crystal & space group & case & functional & result & experiment \\
\hline
KMnF4 & Fdd2 & - & DFT-r2SCAN & magnetic moment per atom 0.67 Bohr magnetons per atom & - \\
Sc2IrC2 & I4/mmm & - & DFT-r2SCAN & E_f -0.50 eV/atom & - \\
OsSbTe & P21/c & - & DFT-r2SCAN & density 10.82 g/cc; cohesive energy 4.44 eV/atom & density 10.96 g/cm³ (arsenopyrite type, 298 K, X-ray density) \\
Ti9N & C2/m & - & DFT-r2SCAN & density 4.62 g/cc; ΔE vs. competing phases 36 meV/atom; cohesive energy 5.10 eV/atom; electronic DOS g(EF) 0.79 per eV per atom & - \\
Na4Fe2SiAs4 & I-42m & - & DFT-r2SCAN & largest local moment 3.02 Bohr magnetons; magnetisation μ0M 0.00 T; magnetic energy difference ΔE = E_other − EFM (lowest-energy other order) -158 meV per magnetic atom & - \\
CeMg8Zn & Cm & - & DFT-r2SCAN & density 2.96 g/cc; ΔE vs. competing phases 91 meV/atom; cohesive energy 1.91 eV/atom; electronic DOS g(EF) 0.57 per eV per atom & - \\
SrMg2Br6 & P-31m & - & r2SCAN+rVV10 & density 3.84 g/cc; ΔE vs. competing phases 33 meV/atom; cohesive energy 3.51 eV/atom & - \\
FeO2H & R-3m & - & DFT-r2SCAN & volume per atom 8.9 A^3/atom & FeO2H (Cmc21): volume 9.32 Å³/atom (diffraction) \\
MoF3 & Pm-3m & transition: Néel & r2SCAN+U fit to orders & T_N^MF (total-energy mapping) 355 K; paramagnetic Curie temperature θp by total-energy mapping of magnetic orders -362 K; magnon bandwidth from energy mapping 61 meV; spin-wave speed c from a spin model fitted to the energies of magnetic orderings 21.8 km/s & - \\
RbOH·H2O & Cm & - & r2SCAN+D3 & density 2.94 g/cc; ΔE vs. competing phases -48 meV/atom & - \\
Ra2SrWO6 & I4/m & - & DFT-r2SCAN & density 8.30 g/cc; ΔE vs. competing phases -59 meV/atom; cohesive energy 5.92 eV/atom & - \\
CsK4CuSb2 & R-3m & spin polarisation off & r2SCAN+rVV10 & E_f -0.50 eV/atom & - \\
ZnFe2Se4 & I-4 & - & r2SCAN+rVV10 & largest local moment 3.44 Bohr magnetons; magnetisation μ0M 0.00 T; magnetic energy difference ΔE = E_other − EFM (lowest-energy other order) -466 meV per magnetic atom & - \\
KEuGeS4 & P21 & - & DFT-PBE & volume per atom 27.4 A^3/atom & volume 25.33 Å³/atom (167 K, diffraction) \\
La8P3I9 & C2/m & - & r2SCAN+rVV10 & E_f -1.76 eV/atom & - \\
LiBi3O4Br2 & Amm2 & - & DFT-HSE06 & theoretical Eg^dir 3.92 eV & - \\
Bi2TeSe2 & P3m1 & - & r2SCAN+rVV10 & density 7.43 g/cc; ΔE vs. competing phases 5 meV/atom; cohesive energy 2.99 eV/atom & Bi2TeSe2 (skippenite, R-3m): density 7.94 g/cm³ (calculated from X-ray cell) \\
LaMo4P12 & Im-3 & - & DFT-PBE & density 5.03 g/cc; ΔE vs. competing phases 332 meV/atom; cohesive energy 4.45 eV/atom; electronic DOS g(EF) 0.74 per eV per atom & - \\
MgB4 & Imma & - & DFT-r2SCAN & volume per atom 8.5 A^3/atom & MgB4 (Pnma): volume 9.04 Å³/atom (diffraction) \\
NaLiMn2O6 & C2/c & - & r2SCAN+U & volume per atom 12.0 A^3/atom & - \\
AgCuS & Pnma & - & DFT-PBEsol & E_f -0.11 eV/atom & - \\
CoP3 skutterudite & - & - & DFT-r2SCAN & volume per atom 14.2 A^3/atom & volume 14.33 Å³/atom (diffraction) \\
TiNiAs & F-43m & - & DFT-r2SCAN & magnetic moment per atom 0.00 Bohr magnetons per atom & - \\
Na2ZnSnS4 & I-4 & - & r2SCAN+rVV10 & volume per atom 23.9 A^3/atom & - \\